r²SCAN0 gives TlBH₄ (space group F4̄3m, cubic) (remark: without LO-TO splitting) a highest phonon wavenumber at q = 0 (without LO–TO splitting) of 2353 1/cm.
r²SCANh predicts that CuAlSnSe₄ (space group I4̄, tetragonal) (remark: without LO-TO splitting) has a highest phonon wavenumber at q = 0 (without LO–TO splitting) of 364 1/cm.
r²SCAN+rVV10 predicts that GaSI (space group I4₁/a, tetragonal) (remark: without LO-TO splitting) has a highest phonon wavenumber at q = 0 (without LO–TO splitting) of 358 1/cm.
HSEsol predicts that chalcopyrite AgGaS₂ (remark: without LO-TO splitting) has a highest phonon wavenumber at q = 0 (without LO–TO splitting) of 372 1/cm. When it is measured, the highest zone-centre phonon is 368.3 cm⁻¹ (E(TO) mode).